Simulation summary

Crystal  Space group  System  Theory  Remark  Result  observed
BaAgBi  P6$_3$/mmc, No. 194  (11-20) slab, 4.9 Å film  PBEsol  -  mean distance to the nearest neighbour 2.949 Å; distance between the film's outermost nuclei 2.712 Å; shortest distance between two atoms 2.782 Å  -
InSn$_2$  I4/mmm, No. 139  (001) slab, 7.4 Å film  PBEsol  doubtful  density of states within about 0.2 eV of the Fermi level 0.695 states/eV per atom  -
AsSeCl  -  sheet  HSEsol  -  ionization potential 6.37 eV  -
BaSr$_8$Ca$_4$  I4/m, No. 87  (100) slab, 7.4 Å film  r2SCAN+SOC  -  density of states within about 0.2 eV of the Fermi level 1.285 states/eV per atom  -
KCd$_2$Zn$_2$As$_3$  R-3m, No. 166  (11-20) slab, 10.5 Å film  HSE06  -  calculated band gap 0.86 eV  -
RbAg$_3$Se$_2$  C2/m, No. 12  neutral selenium self-interstitial (Se$_\text{i}$), 36-atom cell, from the pure elements  LDA  doubtful: it includes the strain energy of another functional's geometry  formation energy 0.63 eV  -
V$_3$SiC  Pnma, No. 62  neutral silicon vacancy (Vac$_\text{Si}$), 40-atom cell, from the pure elements  PET-OMat-S (machine-learned potential)  -  formation energy 3.18 eV  -
TaAu5  C2/m  -  r2SCAN  -  volume 17.6 Å³ per atom  -
strontium stannate (SrSnO$_3$)  Imma, No. 74  phosphorus on the oxygen site (PO) (4-fold site), 2.78% P  HSE06  -  calculated widest gap near the Fermi level 1.693 eV; calculated gap between filled and empty levels 1.693 eV; net spin moment of the cell 1 μB; largest spin moment on one atom 0.361 μB  undoped SrSnO3 (perovskite, Pnma): optical gap 4.06 eV
Ta5Cr  Cmmm  neutral Cr vacancy, 24-atom cell, Ta-rich  r2SCAN  -  formation energy 2.83 eV  -
Zn2GeSi2O8  C2/m  neutral O vacancy (next to 3 Si and 1 Zn), 39-atom cell  SOGGA11-X  -  calculated widest gap near the Fermi level 5.120 eV; calculated gap between filled and empty levels 5.120 eV  -
SrN$_6$  Fddd, No. 70  (010) slab, 14.4 Å film  r2SCAN  -  calculated smallest direct gap 4.008 eV  -
epsilon1-Cu3Ge  Pmmn  (001) surface, 9.0 Å film  r2SCAN  -  surface energy 1.02 J/m²  -
NdRh2P2 (neodymium rhodium phosphide)  P4/nmm, tetragonal  -  BEEF-vdW  -  net magnetic moment 0.69 μB per atom  -
Pd3Au2SnAs2  Cm  -  PET-MAD-S 1.6 (machine-learned potential)  doubtful: it relaxed to a cell whose proportions differ from the given one's by over 8%  bulk modulus 85 GPa  -
strontium telluride (SrTe)  P6$_3$/mmc, No. 194  -  GW (G₀W₀@r2SCAN)  -  calculated smallest direct gap 3.429 eV  SrTe (Fm-3m): smallest direct gap 3.6 eV (optical spectroscopy)
Ta$_2$VO$_6$  C2/m, No. 12  -  rev-vdW-DF2+U+SOC  -  mean electron effective mass 1.35 electron masses  -
Sc$_3$Cu$_3$SiGe$_2$  P31m, No. 157  gold on the copper site (AuCu), 1 in 9  PBEsol  -  density of states within about 0.4 eV of the Fermi level 0.251 states/eV per atom  -
Ge$_2$AlTaO$_6$  R3, No. 146  -  vdW-DF-C09  -  hole mass (harmonic mean over directions) 0.578 m_e  -
strontium orthovanadate (Sr$_3$V$_2$O$_8$)  R-3m, No. 166  copper on the vanadium site (Cu$_\text{V}$), 1 in 4  PBEsol  doubtful: the cell's symmetry or starting geometry may have kept it from a lower structure  substitution energy 11.01 eV  -
U$_2$TlSe$_6$  Immm, No. 71  -  PBEsol  -  density of states within about 0.2 eV of the Fermi level 1.445 states/eV per atom; spin polarisation near the Fermi level 91.74 %; largest spin moment on one atom 1.688 μB  -
L12-ordered CoPt$_3$  -  (111) slab, 11.1 Å film  optB86b-vdW  -  calculated band gap 0.00 eV  -
Au2CuAgGe8P8  P2  -  HSE06  doubtful: it includes the strain energy of another functional's geometry  energy of mixing from AuAgGe4P4 and AuCuGe4P4 in the P2/c structure 0.061 meV/atom  -
ScNbN$_2$  P6$_3$/mmc, No. 194  (11-20) slab, 6.1 Å film  AM05  doubtful: it includes the strain energy of another functional's geometry  surface energy 3.14 J/m²  -
Ti$_4$CO$_5$  C2/m, No. 12  -  LDA  -  volume 10.3 Å³ per atom  -
ordered Hf$_{1.5}$Zr$_{0.5}$Mn  P4/mmm, No. 123  neutral hafnium vacancy (VHf) (4-fold site), 24-atom cell, from the pure elements  r2SCAN  doubtful  formation energy 1.34 eV  -
Mg$_2$Pd$_3$Sn  P-3m1, No. 164  (10-10) slab, 11.7 Å film  r2SCAN+D3(BJ)  -  surface energy 1.55 J/m²  -
Ca$_2$IrPd$_3$Ga$_4$  P-4m2, No. 115  neutral iridium self-interstitial (Ir$_\text{i}$), 30-atom cell  PBEsol  -  density of states within about 0.4 eV of the Fermi level 0.403 states/eV per atom  -
RbScTe$_2$  P6$_3$/mmc, No. 194  -  MACE-MPA-0+D3(BJ) (machine-learned potential)  -  lowest optical phonon at the zone centre (negative if imaginary) 32.60 cm⁻¹  -
Ba$_2$P$_7$Br  P2$_1$/m, No. 11  -  r2SCAN+rVV10  -  calculated widest gap near the Fermi level 1.709 eV; calculated gap between filled and empty levels 1.709 eV  -
NaZr$_2$VF$_{11}$  C2/m, No. 12  -  rMS-RPBEl  -  calculated widest gap near the Fermi level 5.117 eV; calculated gap between filled and empty levels 1.370 eV  -
ramsdellite titanium dioxide  Pnma, No. 62  -  r2SCAN  -  lattice constant a 9.435 Å; lattice constant b 2.967 Å; lattice constant c 4.880 Å; density 3.883 g/cm³; mean distance to the nearest neighbour 1.893 Å; shortest distance between two atoms 1.883 Å  a = 9.459, b = 2.958, c = 4.902 Å (diffraction, on the paper's own axes), density 3.87 g/cm³ (TiO2-R (ramsdellite))